{"formula": "tetragonal LiCd2GaSe4", "sg": "I-4", "xc": "revM06", "mean atomic volume [Å^3/atom]": 25.8}
{"formula": "hexagonal UReB3", "sg": "P6_3/mmc", "case": "uniaxial [11-20] strain of +2.4%", "xc": "rMS-RPBEl", "mean atomic volume [Å^3/atom]": 11.4, "experiment": "unstrained UReB3 (P63/mmc): volume 11.40 Å³/atom (diffraction)"}
{"formula": "trigonal TiVS2Se2", "sg": "P-3m1", "xc": "rVV10", "remark": "without LO-TO splitting", "highest optical phonon frequency at Γ [cm⁻¹]": 373}
{"formula": "Ca2Ge3O8", "sg": "C2/m", "xc": "DFT-r2SCAN", "heat of formation [eV/atom]": -2.40}
{"formula": "monoclinic FePSe", "sg": "P2_1/c", "case": "uniaxial [001] strain of +0.75%", "xc": "DFT-PBEsol", "computed lowest direct bandgap [eV]": 0.591}
{"formula": "BaSrO2", "sg": "P-6m2", "xc": "DFT-PBEsol", "wavenumber of the lowest-lying optical phonon at the Brillouin zone centre (negative if imaginary) [cm⁻¹]": 98.43, "relative permittivity εr (electronic contribution, averaged over directions)": 4.372, "mean long-wavelength refractive index": 2.091, "birefringence (ne − no)": 0.045}
{"formula": "InB3P2Sb2", "sg": "Cmm2", "xc": "MACE-MPA-0 (machine-learned potential)", "remark": "doubtful: it relaxed to a cell whose proportions differ from the given one's by over 8%", "Voigt–Reuss–Hill shear modulus [GPa]": 18.36, "Young's modulus (Voigt–Reuss–Hill average) [GPa]": 51.74, "VRH Poisson's ratio": 0.409, "longitudinal acoustic velocity (polycrystalline average) [km s⁻¹]": 4.786, "polycrystalline transverse sound velocity [km s⁻¹]": 1.878, "ΘD (elastic) [K]": 241.6}
{"formula": "tetragonal Cs2TeAt6", "sg": "I4/mmm", "xc": "DFT-PBEsol", "mean atomic volume [Å^3/atom]": 46.1}
{"formula": "tetragonal MgHgSe2", "sg": "P-4m2", "xc": "DFT-r2SCAN", "K0 [GPa]": 50}
{"formula": "orthorhombic carbon dioxide", "sg": "Pnma", "case": "pressurized to 0.5 GPa", "xc": "HSE06+D3", "electron effective mass m* [m0]": 0.74}
{"formula": "cubic Sc2Pt6B", "sg": "Fm-3m", "xc": "MACE-MPA-0 (machine-learned potential)", "remark": "doubtful: the cell is unstable against strain in DFT", "longitudinal acoustic velocity (polycrystalline average) [km s⁻¹]": 4.220, "polycrystalline transverse sound velocity [km s⁻¹]": 1.782, "ΘD (elastic) [K]": 241.3}
{"formula": "COS", "sg": "R3m", "case": "at 3 GPa", "xc": "rVV10", "mean atomic volume [Å^3/atom]": 16.7}
{"formula": "monoclinic MoVPt2Se8", "sg": "P2/m", "xc": "r²SCAN+rVV10", "maximum atom-resolved spin moment [Bohr magnetons]": 1.609}
{"formula": "orthorhombic In2Ga2Te3S", "sg": "Cmmm", "xc": "PET-OMAD-S (machine-learned potential)", "heat of formation [eV/atom]": -0.32}
{"formula": "MoCu", "sg": "Pmma", "xc": "DFT-HSE06", "DOS within ~0.2 eV of EF [states/eV per atom]": 0.541, "avg. Fermi velocity vF [10⁵ m/s]": 5.011}
{"formula": "trigonal HfZr3Se6Te2", "sg": "P3m1", "case": "pressurized to 3 GPa", "xc": "rev-vdW-DF2", "DOS within ~0.4 eV of EF [states/eV per atom]": 0.254}